{"formula": "rhombohedral Sb2Se3", "case": "isolated sheet, 2 monolayers", "xc": "PBE+D3(BJ)", "IP [eV]": 5.15, "measured": "Sb2Se3 (orthorhombic, Pbnm setting, Pnma): ionisation energy 5.13 eV ((100) face, XPS valence band edge and secondary electron cut-off)"}